First-principles data

| Crystal | Space group | Theory | ΔE_f [eV per atom] | experiment |
|---|---|---|---|---|
| orthorhombic Al2O3 | Pna2_1, no. 33 | HSE06 | -3.13 | formation enthalpy -397 kcal/mol (κ, 298 K) |
| RbAu2Br5Cl2 | C2/c | r2SCAN+rVV10 | -0.64 | - |
| Ca2YNbO6 | R3 | r2SCANh | -3.39 | - |
| tetragonal Ga4ZnCoLu | P4/mmm, no. 123 | r²SCAN | -0.41 | - |
| orthorhombic MnLiO2 | Cmc2_1, no. 36 | r2SCAN+U+rVV10 | -2.12 | MnLiO2 (Pmmn): formation enthalpy -839.4 kJ/mol (powder, 300 K) |
| rhombohedral Li2TeI6 | R-3, no. 148 | optB86b-vdW | -0.64 | - |
| tetragonal Al3GaBa2Si4 | P-4m2, no. 115 | r²SCAN | -0.33 | - |
| monoclinic Cu2GeSe3 | Cm, no. 8 | r²SCAN | -0.22 | Cu2GeSe3 (Cc): formation enthalpy -170 kJ/mol (at 298 K, by electromotive force measurements) |